Computed values

crystal  symmetry  case  experiment  functional  remark  calculated band gap [eV]
monoclinic ordered PtS0.4Se1.6  C2/m, No. 12  two-dimensional crystal, 2 layers  -  optB88-vdW  -  0.53
orthorhombic Ti2TaVO8  Pmm2, No. 25  -  -  PBEsol  -  0.00
tetragonal ordered Sr0.5Ca1.5PbTiO6  P-4, No. 81  -  -  PBEsol+U  -  1.79
stishovite (silica)  -  (110) surface plane, 9.0 Å film  bulk SiO2 (P42/mnm): optical gap 8.75 eV (single crystal, 290 K, optical absorption threshold)  HSE06@PBE  -  5.51
alpha-PbF2  Pnma  (010) surface, 7.8 Å film  bulk PbF2 (CaF2 type, Fm-3m): band gap 5.0 eV (approximate)  PBEsol  -  4.33
MgCdS2  R-3m  (11-20) surface, 11.4 Å film  -  HSE06@PBE  -  1.82
orthorhombic W2MoSi6  C222, No. 21  -  -  HSE06  -  0.36
monoclinic ordered In0.5Ga0.5P0.5As0.5  Cm, No. 8  (010) surface plane, 10.3 Å film  -  HSE06@PBE  -  1.57
trigonal Sn2GeSeTe2  P3m1, No. 156  (11-20) surface plane, 8.7 Å film  -  HSEsol  -  1.08
2H-silicon  -  -  band gap 1.2 eV (4-layer polytype, optical transmission)  PBE0@PBE  -  1.58
tetragonal Li2ClF  P4/mmm, No. 123  (110) surface plane, 9.5 Å film  -  r2SCAN+D3(BJ)  doubtful: the cells may differ in a second way, such as a distortion that only some of them made, so their differences needn't come from the stated change  7.15
monoclinic ordered Sn0.5Ge0.5Se2  P2/m, No. 10  two-dimensional crystal, 1 layer  -  optB86b-vdW  -  0.20
tetragonal Ga2AlAs2Sb  I-4m2, No. 119  (100) surface plane, 4.2 Å film  -  PBE+D3(BJ)  -  1.02
rhombohedral CoAl3  R-3m, No. 166  (11-20) surface plane, 4.2 Å film  -  PBEsol  -  0.00
vacancy-ordered double perovskite cesium hexachloroplumbate(IV)  Fm-3m, No. 225  (110) surface plane, 11.5 Å film  -  PBE  -  1.47
hexagonal sodium antimonide  -  (0001) surface plane, 19.1 Å film  Na3Sb (hexagonal, Na3As type, P63/mmc): band gap 1.1 eV (n-type)  HSE06@PBE  -  1.05
CdZnO2  R3m  (11-20) surface, 8.4 Å film  -  PBEsol  -  0.75
ordered Sn0.5Ge0.5Te1.5Se0.5  -  two-dimensional crystal  -  HSE06  -  0.00
orthorhombic ordered WS1.5Se0.5  Pmn2_1, No. 31  two-dimensional crystal, 1 layer  -  r2SCAN+rVV10  -  1.96
orthorhombic AgCu2Sn  Pmn2_1, No. 31  (100) surface plane, 6.7 Å film  -  r2SCAN  -  0.00
trigonal WSiGe  P3_212, No. 153  (0001) surface plane, 6.7 Å film  -  HSE06  -  0.00
trigonal ZrCrCN  P3m1, No. 156  -  -  HSE03  -  0.00
W2SSe3  P2/m  sheet, 1 layer  -  PBE0@PBE  -  2.87
orthorhombic zinc chloride  -  (100) surface plane, 12.8 Å film  -  PBEsol  -  3.17
monoclinic ordered InSe0.75S0.25  Cm, No. 8  -  -  HSE06@PBE  -  1.00
4H-gallium selenide  -  two-dimensional crystal, 3 layers  GaSe (P63mc): band gap 2.3 eV (film, 3 layers, 77 K, scanning tunnelling spectroscopy)  LDA  -  1.04
tetragonal In2Ga  I4/mmm, No. 139  (001) surface plane, 18.9 Å film  -  r2SCAN+D3(BJ)  -  0.00
monoclinic GeTi2O6  C2, No. 5  -  -  PBE  -  3.79
Si2CGe  P3m1  (11-20) surface, 3.4 Å film  -  PBE+D3(BJ)  -  0.58
monoclinic InGa2Al3P6  Cm, No. 8  -  -  PW91  -  1.53
monoclinic ordered In0.4Ga0.6P  Cm, No. 8  (010) surface plane, 4.0 Å film  In0.4Ga0.6P (alloy, F-43m): optical gap 1.85 eV (approximate, 3.5-4 nm film made by ion implantation on GaP(111), optical absorption)  HSE06@PBE  -  2.57
monoclinic ScBiSb2Te6  Cm, No. 8  -  -  HSE06  -  0.91